## O6Si2Ti (C2, #5)
DFT-LDA results
calculated largest spacing between adjacent energy levels near the Fermi level: 4.013 eV
calculated electronic gap between occupied and empty levels: 4.013 eV

## SnGe3Si2N8 (Pm), neutral Sn-on-Ge antisite (site 1 of 3), 42-atom cell
HSE03 results
calculated largest spacing between adjacent energy levels near the Fermi level: 3.415 eV
calculated electronic gap between occupied and empty levels: 3.415 eV

## MgZnO2 (P3m1)
LAK results
calculated largest spacing between adjacent energy levels near the Fermi level: 2.153 eV
calculated electronic gap between occupied and empty levels: 2.153 eV
expt.: MgZnO2 (alloy, P63mc): band gap = 4.5 eV (film)

## P, Si substituting for P in a sheet, 1 in 32
HSE results
calculated largest spacing between adjacent energy levels near the Fermi level: 1.569 eV
calculated electronic gap between occupied and empty levels: 1.569 eV
total magnetization of the cell: 1 Bohr magnetons
maximum spin magnetic moment on a single atom: 0.218 Bohr magnetons

## manganese oxide (MnO) (R-3m, #166), neutral manganese vacancy (V_Mn), 28-atom simulation cell
DFT-LDA results
calculated largest spacing between adjacent energy levels near the Fermi level: 0.661 eV
calculated electronic gap between occupied and empty levels: 0.000 eV
expt.: undoped MnO (Fm-3m): band gap = 4.1 eV (powder, O K-edge x-ray emission and absorption)

## alpha-Si2Sr
r2SCAN0 results
remark: doubtful: the step to a band edge, which was taken from another method's bands, may not hold here
calculated largest spacing between adjacent energy levels near the Fermi level: 1.293 eV
calculated electronic gap between occupied and empty levels: 1.293 eV
expt.: band gap = 0.04 eV (infrared optical conductivity)

## cadmium zinc selenide (Cd5ZnSe6) (R3, #146), bismuth incorporated on the cadmium sublattice (Bi_Cd) (site 2 of 3), 1/10 substitution
B3LYP results
remark: doubtful: the moment doesn't fit the electron count, so bands are partly filled on this k-mesh
calculated largest spacing between adjacent energy levels near the Fermi level: 1.800 eV
calculated electronic gap between occupied and empty levels: 0.000 eV
total magnetization of the cell: 0.741 Bohr magnetons
maximum spin magnetic moment on a single atom: 0.269 Bohr magnetons

## cristobalite-like BO4P, silicon incorporated on the boron sublattice (Si_B), 1/5 substitution
r²SCAN results
calculated largest spacing between adjacent energy levels near the Fermi level: 5.892 eV
calculated electronic gap between occupied and empty levels: 0.560 eV

## AsGa3P2 (P21, #4), cadmium incorporated on the gallium sublattice (Cd_Ga) (site 2 of 3), 1/12 substitution
GGA-PBEsol results
calculated largest spacing between adjacent energy levels near the Fermi level: 0.826 eV
calculated electronic gap between occupied and empty levels: 0.000 eV

## B1 FRb
PBE0@PBE results
calculated largest spacing between adjacent energy levels near the Fermi level: 8.562 eV
calculated electronic gap between occupied and empty levels: 8.562 eV
expt.: band gap = 10.3 eV (NaCl structure)

## BiSbSeTe2 (Cm, #8), neutral selenium vacancy (V_Se) (6-fold site), 30-atom simulation cell
HSE06@PBE results
calculated largest spacing between adjacent energy levels near the Fermi level: 0.737 eV
calculated electronic gap between occupied and empty levels: 0.737 eV

## rubidium tin oxide (Rb2SnO2) (P212121, #19), neutral rubidium vacancy (V_Rb) (4-fold site), 40-atom simulation cell
GGA-PBE results
calculated largest spacing between adjacent energy levels near the Fermi level: 2.316 eV
calculated electronic gap between occupied and empty levels: 0.000 eV

## spinel CoGa2O4
HSE results
calculated largest spacing between adjacent energy levels near the Fermi level: 3.312 eV
calculated electronic gap between occupied and empty levels: 3.312 eV
maximum spin magnetic moment on a single atom: 2.700 Bohr magnetons
expt.: optical gap = 3.55 eV (single crystal, melt-grown bulk, ellipsometry)

## In2SSe (P63mc, #186), phosphorus incorporated on the sulfur sublattice (P_S), 1/8 substitution
HSE results
calculated largest spacing between adjacent energy levels near the Fermi level: 0.783 eV
calculated electronic gap between occupied and empty levels: 0.000 eV
total magnetization of the cell: 0.998 Bohr magnetons
maximum spin magnetic moment on a single atom: 0.226 Bohr magnetons

## magnesium cadmium telluride (MgCd5Te6) (P3m1, #156), zinc incorporated on the cadmium sublattice (Zn_Cd) (site 4 of 5), 1/15 substitution
DFT-LDA results
calculated largest spacing between adjacent energy levels near the Fermi level: 0.725 eV
calculated electronic gap between occupied and empty levels: 0.725 eV

## sodium vanadium oxide (Na3VO4) (I-42m, #121), tin incorporated on the vanadium sublattice (Sn_V), +2.4% biaxial strain in the (001) plane, 1/4 doping
GGA-PBEsol results
calculated largest spacing between adjacent energy levels near the Fermi level: 3.391 eV
calculated electronic gap between occupied and empty levels: 0.000 eV

## Al2In3P4Sb (P1, #1)
r2SCANh results
calculated largest spacing between adjacent energy levels near the Fermi level: 1.328 eV
calculated electronic gap between occupied and empty levels: 1.328 eV

## SnGeP4O14 (P1), Si substituting for P (site 3 of 4), 25% Si
HSE results
calculated largest spacing between adjacent energy levels near the Fermi level: 4.881 eV
calculated electronic gap between occupied and empty levels: 0.675 eV
total magnetization of the cell: 1 Bohr magnetons
maximum spin magnetic moment on a single atom: 0.399 Bohr magnetons

## Al5AsP4 (Cm, #8)
SCAN results
calculated largest spacing between adjacent energy levels near the Fermi level: 1.744 eV
calculated electronic gap between occupied and empty levels: 1.744 eV

## low cristobalite (O2Si), antimony incorporated on the silicon sublattice (Sb_Si), 25% Sb substitution
PBE0@PBE results
calculated largest spacing between adjacent energy levels near the Fermi level: 3.317 eV
calculated electronic gap between occupied and empty levels: 2.348 eV
total magnetization of the cell: 1 Bohr magnetons
maximum spin magnetic moment on a single atom: 0.197 Bohr magnetons
expt.: undoped O2Si (phase not stated): band gap = 9.0 eV (indirect)

## scandium gallium aluminum oxide (ScGaAl2O6) (R3, #146), neutral gallium antisite on the scandium site (Ga_Sc), 40-atom simulation cell
GGA-PBEsol results
calculated largest spacing between adjacent energy levels near the Fermi level: 4.295 eV
calculated electronic gap between occupied and empty levels: 4.295 eV

## GaAl5P3As3 (P3m1), O substituting for P (site 1 of 3), 1 in 9
B3LYP results
remark: doubtful: the cells may be in different spin or electronic states, so their differences needn't come from the stated change
calculated largest spacing between adjacent energy levels near the Fermi level: 0.456 eV

## cuprite (Cu2O), neutral lithium interstitial (Li_i), 24-atom simulation cell
r2SCAN+D3(BJ) results
calculated largest spacing between adjacent energy levels near the Fermi level: 0.565 eV
calculated electronic gap between occupied and empty levels: 0.000 eV
expt.: undoped Cu2O (Pn-3m): band gap = 2.2 eV (direct)

## Sr3CaHF7 (Amm2), neutral F vacancy (site 4 of 5), 24-atom cell
PW91 results
calculated largest spacing between adjacent energy levels near the Fermi level: 3.278 eV
calculated electronic gap between occupied and empty levels: 0.627 eV